First-principles data

| crystal | space group | case | measured | method | volume [Å³/atom] |
|---|---|---|---|---|---|
| hexagonal CdS | - | +1% uniaxial deformation along [11-20] | unstrained CdS (P63mc): volume = 25.12 Å³/atom (diffraction) | PBE+D3(BJ) | 25.3 |
| BiSbSTe2 | R3m | - | - | PBE+D3(BJ) | 29.6 |
| AgSe | F-43m | - | - | PBE+D4 | 25.6 |
| ordered Ge0.5Si2.5N4 | I-4 | biaxially strained by +1.6% in the (001) plane | - | GFN1-xTB (tight binding) | 10.8 |